formula  space group  system  measured  method  remark  volume [Å³/atom]
rock-salt tin selenide  #225  -  volume 27.27 Å³/atom (diffraction)  DFT (PBE)  -  28
Li$_{3}$EuAl$_{8}$  #65  -  -  PBE+U  -  20
B$_{2}$NSb  #12  -  -  rev-vdW-DF2  -  13
Mo4GaSe8  F-43m  +1.2% biaxial strain in the (110) plane  unstrained Mo4GaSe8 (F-43m): volume 20.26 Å³/atom (diffraction)  MACE-MPA-0 (machine-learned potential)  -  21
Nb$_{2}$O$_{2}$F$_{3}$  #15  -  volume 12.79 Å³/atom (296 K, diffraction)  PET-MAD-S 1.6 (machine-learned potential)  -  13
PdNiSi$_{2}$  #31  biaxially strained by -3.6% in the (010) plane  -  DFT (PBEsol)  -  13
CrFeZnIn  P4mm  -  -  DFT (PBE)  -  15
Bi$_{3}$Sb  #6  under uniaxial strain of +1.5% in the [001] direction  -  MACE-MPA-0 (machine-learned potential)  -  36
ScAlN2  R-3m  -  -  DFT (PBEsol)  -  10
Li2HfWO6  R3  -  -  DFT (PBE)  -  11
Zn$_{2}$AsI  #187  -  -  PET-OMAD-S (machine-learned potential)  -  22
Sr₂TiMoO₆  I4/m  +2% (110) biaxial strain  -  r2SCAN meta-GGA  doubtful  13
Cs$_{2}$Zn$_{2}$Cl$_{3}$Br$_{3}$  #187  -  -  DFT (PBE)  -  32
InBi  F-43m  -0.8% biaxial strain in the (110) plane  unstrained InBi (P4/nmm): volume 29.88 Å³/atom (diffraction)  DFT (PBE)  -  40
BaHg$_{2}$SnSe$_{4}$  #23  -  -  PET-OMat-S (machine-learned potential)  -  31
VNbO$_{4}$  #65  under uniaxial strain of +1.2% in the [100] direction  -  MACE-MPA-0 (machine-learned potential)  -  12